At the PBEsol level, Ge(N) in InGaNAs in P3m1, No. 156 (at a (0001) biaxial strain of +2.4% (ordered structure's axes), site fraction 1/9) shows a lattice constant a of 3.692 Å, a cell parameter along the c axis of 6.595 Å, an avg. dopant–NN distance (4 neighbors) of 2.535 Å and a per-atom volume change ΔV/V_0 of 1.633 %.

At the r²SCAN level, MgCd₂Hg₃Te₆ in P3m1, No. 156 shows a lattice constant a of 4.639 Å and a cell parameter along the c axis of 22.63 Å.

At the PBE level, Sb(Te) (site 2 of 2) in Mg₂Hg₂SeTe₃ in Pmm2, No. 25 (Sb doping level: 16.7%) shows a lattice constant a of 4.529 Å, a unit-cell edge length b of 9.243 Å, a cell parameter along the c axis of 6.443 Å, an avg. dopant–NN distance (4 neighbors) of 2.793 Å and a per-atom volume change ΔV/V_0 of -0.157 %.

According to PBE, CuCrS2 in R3m has a lattice constant a of 3.528 Å, a cell parameter along the c axis of 18.42 Å, a D_calc of 4.508 g/cm3, an average nearest-neighbor distance ⟨d_NN⟩ of 2.301 Å and a smallest interatomic separation of 2.217 Å. When it is measured, a = 3.481, c = 18.697 Å (300 K, diffraction).

At the PBE level, CrFeB8 in P2/m shows a lattice constant a of 4.618 Å, a unit-cell edge length b of 2.941 Å, a cell parameter along the c axis of 5.365 Å, a D_calc of 4.428 g/cm3, an average nearest-neighbor distance ⟨d_NN⟩ of 1.778 Å and a cell angle beta (conventional cell) of 90.30 degrees.

According to r²SCAN, Ge(P) in Al₄PAs₂Sb in P-42m, No. 111 (1 out of 4) has a lattice constant a of 5.768 Å, a cell parameter along the c axis of 5.773 Å, an avg. dopant–NN distance (4 neighbors) of 2.472 Å and a per-atom volume change ΔV/V_0 of 0.915 %.

According to PBEsol, rock-salt PbTe in Fm-3m has a lattice constant a of 6.444 Å. When PbTe (Fm-3m) is measured, a = 6.452 Å (cubic, 298 K).

At the PBEsol level, Al(Ge) (4-fold site) in ordered Ge₂.₅Si₀.₅N₄ in R-3m, No. 166 (1 out of 10) shows a lattice constant a of 5.758 Å, a cell parameter along the c axis of 14.16 Å, an avg. dopant–NN distance (4 neighbors) of 1.897 Å and a per-atom volume change ΔV/V_0 of 0.207 %.

According to PBE, Hf(Zr) in monoclinic zirconia in P2₁/c, No. 14 (1 out of 8) has a lattice constant a of 5.186 Å, a unit-cell edge length b of 5.238 Å, a cell parameter along the c axis of 5.375 Å, an avg. dopant–NN distance (7 neighbors) of 2.165 Å and a per-atom volume change ΔV/V_0 of -0.202 %.

According to PBE, Au in Fm-3m has a lattice constant a of 4.155 Å. In experiments on Au (Fm-3m), a = 4.079 Å (298 K).

According to PBEsol, B(Si) (site 2 of 9) in ordered Ge₀.₂₅Si₀.₇₅ in Cm, No. 8 (B doping level: 11.1%) has a lattice constant a of 19.94 Å, a unit-cell edge length b of 3.711 Å, a cell parameter along the c axis of 6.642 Å, an avg. dopant–NN distance (4 neighbors) of 2.099 Å and a per-atom volume change ΔV/V_0 of -7.230 %.

According to r²SCAN, ordered Hf₀.₅Ti₀.₅N in Pmmn, No. 59 has a lattice constant a of 3.118 Å, a unit-cell edge length b of 4.390 Å and a cell parameter along the c axis of 6.210 Å.

At the PBE level, a freestanding sheet of WSSe shows a lattice constant a of 11.27 Å and a thickness d from the bottommost to the topmost atom of 3.250 Å.

At the PBEsol level, CdHgSSe in P3m1, No. 156 shows a lattice constant a of 4.238 Å, a cell parameter along the c axis of 6.914 Å, a D_calc of 6.548 g/cm3, an average nearest-neighbor distance ⟨d_NN⟩ of 2.563 Å and an avg. distance from Se to its 4 NNs of 2.630 Å.

According to PBEsol, ordered Hf₀.₅Ti₀.₅O₂ in Cmmm, No. 65 has a lattice constant a of 6.608 Å, a unit-cell edge length b of 6.660 Å, a cell parameter along the c axis of 3.084 Å, a D_calc of 7.105 g/cm3, an average nearest-neighbor distance ⟨d_NN⟩ of 1.979 Å and an avg. distance from Ti to its 6 NNs of 1.973 Å. When Hf0.5Ti0.5O2 (Pbcn) is measured, the density is 7.21 g/cm³.

According to PBE, Sn3Se2Te in P-3m1 has a lattice constant a of 4.360 Å and a cell parameter along the c axis of 10.68 Å.

According to PBEsol, I(Se) in wurtzite zinc selenide in P6₃mc, No. 186 (1 out of 18) has a lattice constant a of 4.022 Å, a cell parameter along the c axis of 6.574 Å, an avg. dopant–NN distance (4 neighbors) of 2.782 Å and a per-atom volume change ΔV/V_0 of 3.105 %.

At the PBEsol level, alpha-NaAlO2 in R-3m shows a lattice constant a of 2.873 Å, a cell parameter along the c axis of 15.90 Å, a D_calc of 3.591 g/cm3, an average nearest-neighbor distance ⟨d_NN⟩ of 2.039 Å and an avg. distance from Na to its 6 NNs of 2.336 Å. Measurements on it find a = 2.868, c = 15.88 Å (α-NaFeO2 type) and a density of 3.61 g/cm³ (α-NaFeO2 type, high-pressure form, synthesised at 110 kbar and 900 C).

At the PBEsol level, Ga₄Al₃BN₄As₄ in P3m1, No. 156 shows a lattice constant a of 7.033 Å and a cell parameter along the c axis of 5.808 Å.

According to PBE+D3(BJ), Cl substituting for Se (site 2 of 3) in Ga4TeSe3 in P3m1 (8.33% Cl) has a lattice constant a of 3.872 Å, a cell parameter along the c axis of 16.08 Å, an avg. dopant–NN distance (3 neighbors) of 2.593 Å and a per-atom volume change ΔV/V_0 of 0.787 %.

According to PBE, RbLi₂H₃ in P-3m1, No. 164 has a lattice constant a of 3.333 Å, a cell parameter along the c axis of 8.412 Å, a D_calc of 2.100 g/cm3, an average nearest-neighbor distance ⟨d_NN⟩ of 2.313 Å and a smallest interatomic separation of 2.222 Å.

At the PBE+D3(BJ) level, shcherbinaite (vanadium pentoxide) shows a lattice constant a of 3.545 Å, a unit-cell edge length b of 11.59 Å, a cell parameter along the c axis of 4.405 Å, a D_calc of 3.337 g/cm3, an average nearest-neighbor distance ⟨d_NN⟩ of 1.696 Å and an average interlayer distance d of 4.405 Å. In the lab, it shows a = 11.52 Å (oP14, on the paper's own axes) and a density of 3.357 g/cm³.

At the PBE level, Hf(Sc) in ScFeO₃ in R32, No. 155 (1 out of 8) (remark: not the ground state) shows a lattice constant a of 5.225 Å, a cell parameter along the c axis of 14.24 Å, an avg. dopant–NN distance (6 neighbors) of 2.098 Å and a per-atom volume change ΔV/V_0 of -0.502 %.

According to r²SCAN, a freestanding sheet of indium monoselenide has a lattice constant a of 4.056 Å, a unit-cell edge length b of 11.14 Å and a thickness d from the bottommost to the topmost atom of 3.358 Å.